{"formula": "4H-SiC", "case": "+1.5% biaxial strain in the (0001) plane, other dimensions held", "xc": "DFT-PBE", "lowest optical-branch frequency at the BZ center (negative for an imaginary mode) [cm⁻¹]": 190.7, "average ε∞": 7.207, "expt.": "unstrained SiC (4-layer polytype, P63mc): electronic permittivity = 6.78 (along c, fit to measured refractive indices)"}
{"formula": "MoSeTe", "case": "atomically thin sheet", "xc": "PET-OMAD-S (machine-learned potential)", "lowest optical-branch frequency at the BZ center (negative for an imaginary mode) [cm⁻¹]": 134.7}
{"formula": "Pd3Ta", "sg": "Pm-3m", "xc": "rev-vdW-DF2", "lowest optical-branch frequency at the BZ center (negative for an imaginary mode) [cm⁻¹]": 105.6}
{"formula": "D022 Al3Ti", "sg": "I4/mmm", "case": "at 4.5 GPa", "xc": "DFT-PBEsol", "lowest optical-branch frequency at the BZ center (negative for an imaginary mode) [cm⁻¹]": 215.2}
{"formula": "ordered Ga0.5Al0.5Bi", "sg": "P-4m2", "case": "+3% shear strain between [100] and [001]", "xc": "DFT-PBE", "lowest optical-branch frequency at the BZ center (negative for an imaginary mode) [cm⁻¹]": 35.22}
{"formula": "LaTiRu2O6", "sg": "R3", "xc": "MACE-MPA-0 (machine-learned potential)", "lowest optical-branch frequency at the BZ center (negative for an imaginary mode) [cm⁻¹]": 94.52}
{"formula": "AuInSe2", "sg": "P3m1", "xc": "SevenNet-l3i5 (machine-learned potential)", "lowest optical-branch frequency at the BZ center (negative for an imaginary mode) [cm⁻¹]": 21.72}
{"formula": "wurtzite CdSe", "sg": "P63mc", "case": "+1.6% biaxial strain in the (0001) plane, other dimensions held", "xc": "PET-MAD-S 1.6 (machine-learned potential)", "lowest optical-branch frequency at the BZ center (negative for an imaginary mode) [cm⁻¹]": 35.15}
{"formula": "BaZrSi2O7", "sg": "Imma", "xc": "SevenNet-l3i5+D3(BJ) (machine-learned potential)", "lowest optical-branch frequency at the BZ center (negative for an imaginary mode) [cm⁻¹]": -128.7}
{"formula": "InGaAsSb", "sg": "Pmm2", "case": "+2% uniaxial strain along [010]", "xc": "PET-OMat-S (machine-learned potential)", "lowest optical-branch frequency at the BZ center (negative for an imaginary mode) [cm⁻¹]": 50.02}
{"formula": "Pt2ThSi2", "sg": "P4/nmm", "case": "-3% biaxial strain in the (001) plane", "xc": "DFT-PBEsol", "lowest optical-branch frequency at the BZ center (negative for an imaginary mode) [cm⁻¹]": 66.90}
{"formula": "Mo3NbN4", "sg": "P-3m1", "xc": "PET-MAD-S 1.6 (machine-learned potential)", "lowest optical-branch frequency at the BZ center (negative for an imaginary mode) [cm⁻¹]": 70.85}
{"formula": "zinc-blende FeN", "sg": "F-43m", "case": "+1.5% biaxial strain in the (001) plane", "xc": "DFT-r2SCAN", "lowest optical-branch frequency at the BZ center (negative for an imaginary mode) [cm⁻¹]": 643.6}
{"formula": "ZnHgSeTe", "sg": "R3m", "xc": "PET-MAD-S 1.6+D3(BJ) (machine-learned potential)", "lowest optical-branch frequency at the BZ center (negative for an imaginary mode) [cm⁻¹]": 28.36}
{"formula": "GeSSe", "case": "atomically thin sheet, +3% biaxial strain in its plane", "xc": "PET-OMat-S (machine-learned potential)", "lowest optical-branch frequency at the BZ center (negative for an imaginary mode) [cm⁻¹]": 125.7}
{"formula": "RuIrGe", "sg": "P63/mmc", "xc": "PET-MAD-S 1.6 (machine-learned potential)", "lowest optical-branch frequency at the BZ center (negative for an imaginary mode) [cm⁻¹]": -32.14}